A neutral oxygen-site vacancy (site 1 of 4) in HfSn3O8 [Pmmm] (24-atom supercell, elemental reference states) was studied in r2SCAN, where its formation enthalpy equals 4.71 eV.
Within LDA, the (101) surface of Fe2B [I4/mcm] (4.7 Å film) is found to have a vacuum work function of 4.85 eV. Measurements on Fe2B (I4/mcm) find a work function of 3.3 eV.
Sc2Ta2GaAs [F222] was studied in PET-OMAD-S (machine-learned potential), where its lowest Γ-point phonon frequency excluding acoustic modes (imaginary reported as negative) equals 73.05 1/cm.
The (11-20) surface of InGaTe2 [R-3m] (8.3 Å film) was studied in PBE, where its vacuum work function equals 4.53 eV.
A niobium dopant on a tungsten site in tetragonal WO3 [P4/ncc] (1/8 substitution) was studied in LDA (remark: doubtful), where its calculated largest energy gap near the Fermi level equals 0.302 eV. Experiment gives undoped WO3 (phase not stated) a band gap of 2.8 eV (orthorhombic).
Within PBEsol, the Ni2GaAs (010) surface [Pmc2_1] (t_film = 17.0 Å) is found to have a surface formation energy of 1.57 J/m^2.
A neutral Ta vacancy in TiTaNb2N4 [P3m1] (32-atom cell) was studied in PBEsol, where its electronic DOS in a window of about ±0.4 eV centered on the Fermi energy equals 0.373 states/eV per atom.
Within PBE, a nitrogen dopant on a carbon site (site 1 of 6) in SnSi5C6 [P3m1] (dopant: N, 16.7%) is found to have a calculated largest energy gap near the Fermi level of 0.609 eV and a calculated energy gap between occupied and unoccupied states of 0.000 eV.
the t-HfO2 (100) surface (t_film = 10.8 Å) was studied in GLLB-SC, where its calculated minimum direct energy gap equals 6.898 eV. Measurements on bulk HfO2 (monoclinic, P21/c) find a smallest direct gap of 5.61 eV (powder, 300 K, diffuse reflectance).
Within r2SCAN, ordered In0.25Ga0.75As [P3m1] is found to have a volume of 24.2 Å3/atom.
Within r2SCAN, the α-quartz SiO2 (0001) surface (t_film = 11.0 Å) is found to have an electron affinity χ of 4.51 eV. When SiO2 (amorphous) is measured, the electron affinity is 0.9 eV (298 K).
Bi substituting for Ge (9-fold site) in Nb5Ge3 [I4/mcm] (16.7% Bi) was studied in r2SCAN, where its electronic DOS in a window of about ±0.4 eV centered on the Fermi energy equals 0.474 states/eV per atom.
Within PBE, the fct CoPt (110) surface (t_film = 3.8 Å) is found to have a nearest-neighbor distance averaged over all atoms of 2.507 angstrom, a film thickness measured between the outermost atomic centers of 1.885 angstrom and a minimum distance between any two atoms of 2.471 angstrom.
Within HSE06, Si substituting for P in LiZnPS4 [I-4] (1 in 5) is found to have a calculated largest energy gap near the Fermi level of 3.699 eV, a calculated energy gap between occupied and unoccupied states of 0.179 eV, a net spin magnetic moment per cell of 1 Bohr magnetons and a maximum spin magnetic moment on a single atom of 0.127 Bohr magnetons. Experiment gives undoped LiZnPS4 (I-4) an optical gap of 3.38 eV (at an unstated temperature).
Within PBE0@PBE, the CdTe (110) surface (t_film = 16.1 Å) is found to have an electron affinity χ of 3.47 eV. Experiment gives CdTe (zinc blende, F-43m) an electron affinity of 4.3 eV.
Within RPBE, the ZrNiGe2 (100) surface [Pmn2_1] (t_film = 5.9 Å) is found to have a surface formation energy of 1.13 J/m^2.